DFT-LDA run on KAlRu2O6 (potassium aluminum ruthenium oxide) in Imm2, orthorhombic (remark: doubtful: the average over energy may be far from the value at the Fermi level itself, and can even change the other way) finished: average DOS within approximately ±0.2 eV of the Fermi level = 0.655 states/eV per atom
DFT (PBEsol) run on ScSbSeTe2, sheet, +4% biaxial strain in its plane finished: conduction-band effective mass = 0.25 m_0
r2SCAN meta-GGA run on MoP (molybdenum phosphide) in P63/mmc, hexagonal, -1.5% uniaxial strain along [1-100] (remark: doubtful) finished: density of states at the Fermi energy = 0.419 states/eV per atom
DFT (PBEsol) run on Li2Ge5 (lithium germanide) in P4/mbm, tetragonal finished: cell volume per atom = 16 Å3/atom
r2SCAN meta-GGA run on zinc-blende CuCl in F-43m, +4.5% uniaxial strain along [110] finished: lowest zone-centre optic mode frequency (negative when imaginary) = 146.1 cm-1
DFT (PBEsol) run on PdTe2 (palladium telluride) in P-3m1, trigonal, +3.6% biaxial strain in the (0001) plane finished: average DOS within approximately ±0.2 eV of the Fermi level = 0.488 states/eV per atom, mean carrier speed at the Fermi energy = 6.327 10⁵ m/s, energy relative to the unstrained structure = 22.43 meV/atom, ⟨σ_∥⟩ (tension positive) = 4.072 GPa
r2SCAN meta-GGA run on ordered SnSe0.5Te0.5 in P4/mmm, tetragonal, at 1.5 GPa finished: bulk modulus = 54 GPa
DFT (PBE) run on In2GaAl3N6 (indium gallium aluminum nitride) in P3m1, trigonal finished: transverse sound velocity v_t of the polycrystalline aggregate = 4.042 km/s, Debye characteristic temperature from elastic data = 576.7 K
r2SCAN+D3(BJ) run on ordered Sc0.5Al0.5N in R-3m, rhombohedral finished: calculated band gap = 1.2 eV
MACE-MPA-0 (machine-learned potential) run on NaLaRu2O6 (sodium lanthanum ruthenium oxide) in P4/mmm, tetragonal finished: bulk modulus = 172 GPa
DFT (PBEsol) run on Sr2H2ClBr in P4mm, +1.6% uniaxial strain along [100] finished: c-axis lattice parameter = 7.008 Å, ρ = 4.038 g/cm3, mean nearest-neighbor separation = 2.683 Å, shortest H–neighbor distance in the first coordination shell = 2.454 Å, maximum distance from H to its first-shell neighbors = 2.501 Å
PET-OMAD-S+D3(BJ) (machine-learned potential) run on Sn5MgO6 in P4mm, +2.25% biaxial strain in the (001) plane finished: energy relative to the unstrained structure = 8.397 meV/atom, ⟨σ_∥⟩ (tension positive) = 3.503 GPa
HSE06@PBE run on thortveitite-type In2Ge2O7 in C2/m, at 10 GPa finished: calculated smallest direct gap = 3.992 eV [experimental value: In2Ge2O7 (C2/m) at ambient pressure: band gap = 4.43 eV]
DFT (PBE) run on Br3Cl3K2Mo in R3m, rhombohedral finished: cell volume per atom = 31 Å3/atom
HSE06 hybrid DFT run on AlAsGa2N2 in P3m1, trigonal finished: calculated band gap = 0.0 eV
AM05 run on GaSbSe3, sheet, on the lattice of InSbSe3 (remark: doubtful) finished: electron work function = 5.4 eV
PBE+D3(BJ) run on Al2AsBi in P3m1, trigonal (remark: doubtful) finished: stiffness matrix element C44 = 22.62 GPa, Poisson's ratio (Voigt–Reuss–Hill average) = 0.284, polycrystalline longitudinal sound velocity = 4.184 km/s, transverse sound velocity v_t of the polycrystalline aggregate = 2.298 km/s, Debye characteristic temperature from elastic data = 253.2 K
GW (G0W0 from PBE) run on LiBr (lithium bromide) in Fm-3m, cubic, on the lattice of LiCl finished: calculated band gap = 7.9 eV [experimental value: unstrained LiBr (NaCl structure, Fm-3m): band gap = 7.6 eV]
DFT (PBE) run on ordered Cd0.5Zn0.5O in P-4m2, tetragonal finished: E_f = -1.2 eV per atom
PET-OMat-S (machine-learned potential) run on wurtzite AlN in P63mc, hexagonal finished: lowest zone-centre optic mode frequency (negative when imaginary) = 231.0 cm-1
PBEsol+D3(BJ) run on beta-Li3N finished: cell volume per atom = 8 Å3/atom [experimental value: Li3N (P6/mmm): volume = 11.36 Å³/atom (diffraction)]
r2SCAN meta-GGA run on TiWO5 in Amm2, +4.5% uniaxial strain along [001], other dimensions held finished: energy relative to the unstrained structure = 20.47 meV/atom, uniaxial stress (tension positive) = 10.17 GPa
SevenNet-l3i5 (machine-learned potential) run on MgMnTe2 (magnesium manganese telluride) in Cm, monoclinic finished: cell volume per atom = 34 Å3/atom
PBEsol+D3 run on BiCs2Mg2Sb in P4mm, tetragonal finished: calculated band gap = 0.7 eV
BLYP run on O2Se2TaV in Cmmm, orthorhombic finished: maximum local spin moment = 1.195 Bohr magnetons
MACE-MPA-0 (machine-learned potential) run on Na2TaNbO6 (sodium tantalum niobium oxide) in R-3, rhombohedral finished: bulk modulus = 134 GPa
DFT (PBEsol) run on intermetallic PtCu2Al in C2/m, monoclinic, -1% uniaxial strain along [100] finished: average DOS within approximately ±0.2 eV of the Fermi level = 0.303 states/eV per atom, mean carrier speed at the Fermi energy = 8.365 10⁵ m/s
HSEsol run on AgCuHgI4 in P222, +2% biaxial strain in the (001) plane finished: calculated band gap = 1.5 eV
DFT (PBEsol) run on CHf2N in P4/mmm, tetragonal, at 8 GPa finished: cell volume per atom = 11 Å3/atom
DFT (PBEsol) run on Dy3AlN (dysprosium aluminum nitride) in Pm-3m, cubic finished: average DOS within approximately ±0.2 eV of the Fermi level = 4.747 states/eV per atom, spin polarisation in the vicinity of the Fermi level = -94.78 %, maximum local spin moment = 4.682 Bohr magnetons
WC run on rutile O2V in P42/mnm, tetragonal finished: net spin moment = 0.3 μB/atom
WC run on CsCu2F3 (cesium copper fluoride) in Cmcm, orthorhombic finished: cell volume per atom = 16 Å3/atom